DFT results

Li₂SOH₂ (Pmn2₁) | HSE06 | theoretical band-gap energy: 4.6 eV
ordered Mg₀.₂₅Zn₀.₇₅S (R3m) | HSE06 | theoretical band-gap energy: 3.5 eV [expt.: Mg0.25Zn0.75S (alloy, P63mc): band gap = 3.95 eV (film, 300 K, optical transmission)]
PbCdSn₄S₆ (P2/m), under 2 GPa | PBEsol | theoretical band-gap energy: 0.0 eV
MgZnGa2Al2O8 (Imm2), -1% biaxial strain in the (001) plane | HSE06 | theoretical band-gap energy: 5.5 eV
VMo₂S₄ (C2/m), +2.4% strain along [001], no Poisson relaxation | PBEsol | theoretical band-gap energy: 0.0 eV
ordered Y₂Ga₀.₅Al₀.₅N₃ (C2/m) | evGW0@r2SCAN | theoretical band-gap energy: 1.7 eV
PdSn₃ (Pmmn), +1% biaxial strain parallel to (001) | optB88-vdW | theoretical band-gap energy: 0.0 eV
BaCd₂ (Imma) | HISS | theoretical band-gap energy: 0.0 eV
Cu2AlBS4 (P1) | DSH | theoretical band-gap energy: 2.1 eV
LiTcO₄ (Cmcm) | r2SCANh | theoretical band-gap energy: 4.5 eV
PbMg₄S₃Se₂ (Imm2), in the PbCd₄S₃Se₂ lattice | HSE06 | theoretical band-gap energy: 2.4 eV
Zr₂Pb (I4/mcm) | HSE06 | theoretical band-gap energy: 0.0 eV
In₅N₃As₂ (I4/mmm), under 12 GPa | OFR2 | theoretical band-gap energy: 0.0 eV
ordered Hg₀.₃₇₅Zn₀.₆₂₅S₀.₇₅Te₀.₂₅ (P3m1), uniaxially strained by -0.5% along [0001] | r²SCAN | theoretical band-gap energy: 0.2 eV
Ti₂W₂Co₂NiPt (Cmmm) | HSE06 | theoretical band-gap energy: 0.0 eV
In₂Al₅P₆As (R3m) | HSE06 | theoretical band-gap energy: 2.0 eV